At the vdW-DF3-opt2 level, CsYHgSe3 (Cmcm, #63) shows a formation energy of -1.27 eV atom⁻¹.
At the LAK level, holmium diboride (P6/mmm, #191) shows a formation energy of -0.60 eV atom⁻¹.
At the revTPSS level, beta-nickel monoaluminide shows a formation energy of -0.65 eV atom⁻¹. Experiment gives it a formation enthalpy of -118.5 kJ/mol (β).
At the RPBE level, cubic zinc sulfide shows a formation energy of -0.78 eV atom⁻¹. As measured, ZnS (F-43m) has a formation enthalpy of -206.1 kJ/mol.